DFT results

CdBi2S4 (C2/m, no. 12); r²SCAN+D3; calculated minimum vertical gap between the valence and conduction bands 1.81 eV
calcite-type nickelous carbonate; RPBE; calculated minimum vertical gap between the valence and conduction bands 1.73 eV
disilver tungstate (Pnn2, no. 34), on the HSE06 structure; HSE06 with spin-orbit coupling; calculated minimum vertical gap between the valence and conduction bands 3.32 eV; vs experimental value: optical gap 3.22 eV (at an unstated temperature, on a commercial sample)
chalcocyanite (cupric sulfate); PBE0; calculated minimum vertical gap between the valence and conduction bands 4.68 eV
dicalcium germanide (Pnma, no. 62), on the r2SCAN structure; LC-ωPBE; calculated minimum vertical gap between the valence and conduction bands 4.47 eV
Hg3Tl2S4 (C2/c, no. 15); rev-vdW-DF2; calculated minimum vertical gap between the valence and conduction bands 1.64 eV
chalcopyrite silver aluminium diselenide; HSEsol; calculated minimum vertical gap between the valence and conduction bands 2.24 eV; vs experimental value: band gap 2.55 eV (chalcopyrite)
tolbachite (CuCl2) (C2/m); revTPSS (remark: it relaxed far from the starting structure); calculated minimum vertical gap between the valence and conduction bands 1.02 eV